formula	space group	functional	remark	result	measured
KO2	Immm	r²SCAN+rVV10	-	mean atomic volume 16.3 Å³/atom	KO2 (I4/mmm): volume 18.16 Å³/atom (diffraction)
LiGaS2	Pna21	PBE	-	density 2.84 g/cm³; energy relative to competing phases -112 meV atom⁻¹; E_coh per atom 3.63 eV per atom	density 2.94 g/cm³ (calculated X-ray density)
Rb4LiAgO4	C2/m	r²SCAN	-	density 4.85 g/cm³; energy relative to competing phases 64 meV atom⁻¹; E_coh per atom 3.00 eV per atom	-
cubic Y₄IrGa₁₂	#229	r²SCAN	-	calculated energy band gap 0.00 eV	-
CrB-type ScGa	-	r²SCAN	-	modulus of rigidity 52 GPa; elastic modulus 129 GPa	-
hexagonal NaBeSb	#194	PBE	-	ΔEf -0.18 eV per atom	-
monoclinic K₃BP₂	#15	HSE06	-	calculated energy band gap 2.44 eV	-
monoclinic Lu₂HfO₅	#9	r²SCAN	-	ΔEf -3.79 eV per atom	-
trigonal CsMnReCl₇	#156	r²SCAN	-	magnetic polarization (J = μ_0M) from r2SCAN 0.00 T	-
monoclinic Li₂MnFeO₄	#10	r²SCAN+U	-	density 4.28 g/cm³; energy relative to competing phases 45 meV atom⁻¹	-
rhombohedral Li₂MnOsO₆	#146	r²SCAN	the magnetic order is undecided	maximum local magnetic moment 2.48 μ_B; net magnetization 0.00 T; unsigned degree of spin polarisation at EF 0.0 %; energy of the lowest non-ferromagnetic order relative to the ferromagnetic state -3.2 meV per magnetic atom	-
ScHf3N5	Cm	HSE06	-	calculated minimum direct energy gap 2.04 eV	-
orthorhombic CoTh₂N₃	#71	r²SCAN	-	ΔEf -1.43 eV per atom	-
orthorhombic HoAu₃	#51	PBE	-	mean atomic volume 20.0 Å³/atom	HoAu3 (Pmmn): volume 19.13 Å³/atom (diffraction)
hexagonal Li₂CuN	#194	r²SCAN+rVV10	-	ΔEf -0.34 eV per atom	-
Cs2Cu4ClF11	P2/c	r²SCAN	-	maximum altermagnetic splitting ΔE_max 0.10 eV; avg. altermagnetic splitting ΔE_avg 0.018 eV; altermagnetic (AM) stabilisation energy ΔE = min(E_non-AM) − min(EAM) 7.1 meV per magnetic atom	-